AM05 run on tetragonal CaIn2Sn (space group P4/mmm, tetragonal) finished: enthalpy of formation = -0.40 eV per atom
DFT-PBE run on rhombohedral ordered Sn0.5Ge0.5Se (space group R-3m, rhombohedral) finished: volume per atom = 25.1 Å³/atom
HSE06@PBE run on monoclinic SnGe2Si3N8 (space group C2/m, monoclinic), uniaxial strain ∥ [100]: +3.6%, transverse dimensions constant finished: theoretical bandgap energy = 2.18 eV
DFT-PBE run on trigonal ordered Ga0.375Al0.625N (space group P3m1, trigonal), P3m1-ordered, unlike-pair fraction 38% finished: theoretical minimum vertical band gap = 3.218 eV
MACE-MPA-0 (machine-learned potential) run on monoclinic LaYCo4Au4As4 (space group Pm, monoclinic), -1% uniaxial deformation along [100] finished: volume per atom = 17.4 Å³/atom
DFT (LDA) run on monoclinic CoNiSi4 (space group C2/m, monoclinic), +2% (001) biaxial strain (remark: doubtful: the average over energy may be far from the value at the Fermi level itself, and can even change the other way) finished: DOS near EF (about ±0.4 eV) = 0.193 states/eV per atom
DFT-HSE06 run on CuF2, freestanding sheet, in the AgF2 lattice finished: maximum spin magnetic moment on a single atom = 0.816 Bohr magnetons
SevenNet-0 (machine-learned potential) run on trigonal InGaNAs (space group P3m1, trigonal) finished: bulk modulus B = 65 GPa
WC run on B2 MgLu (space group Pm-3m, cubic) finished: volume per atom = 24.7 Å³/atom; vs observed: volume = 25.89 Å³/atom (diffraction)
DFT-PBEsol run on cubic Cs4ZnCl6 (space group Im-3m, cubic) finished: volume per atom = 40.1 Å³/atom
DFT-PBEsol run on cubic Sb (space group Im-3m, cubic) finished: ρ = 7.783 g cm⁻³, mean distance to the closest neighbouring atom = 3.232 angstrom, lattice parameter a = 3.732 angstrom, shortest interatomic distance involving Sb = 3.232 angstrom; vs observed: Sb (antimony, A7 (arsenic type), R-3m): density = 6.7 g/cm³
DFT-PBE run on monoclinic Zn2GaSc3O8 (space group Cm, monoclinic) finished: volume per atom = 12.1 Å³/atom